Calculated properties

| Compound | Symmetry | experiment | Method | Result |
|---|---|---|---|---|
| SrTiO3 | R-3c | SrTiO3 (Pm-3m): volume 11.85 Å³/atom (diffraction) | hybrid DFT (HSE06) | volume 11.8 Å³/atom |
| rhombohedral CsAsF₆ | R3̄m | - | DD-r2SCANH with spin-orbit coupling | excess of the least direct gap over the band gap by DD-r2SCANH 0.03 eV |
| orthorhombic KV₂F₆ | Ima2 | - | r2SCAN+rVV10 | density 3.04 g/cm³; energy above competing phases -4 meV/atom; cohesive energy 5.01 eV/atom; states at Fermi level 0.20 per eV per atom |
| CsNaS | P213 | - | hybrid DFT (HSE06) | calculated least direct gap 3.21 eV |
| hexagonal Zr₂N₂Se | P6₃/mmc | - | DFT (r2SCAN) | density 6.27 g/cm³; energy above competing phases -155 meV/atom; cohesive energy 6.59 eV/atom |
| NaZn2InSe4 | R-3m | - | G0W0 from r2SCAN, before the exciton | calculated band gap by G0W0, before the exciton 2.27 eV |
| cubic EuScIr₄ | F4̄3m | - | DFT (r2SCAN) | density 15.27 g/cm³; energy above competing phases 60 meV/atom; cohesive energy 6.44 eV/atom; states at Fermi level 1.17 per eV per atom |
| triclinic ordered ThBr₀.₅Cl₃.₅ | P1 | - | r2SCAN+rVV10 | formation energy -2.51 eV/atom |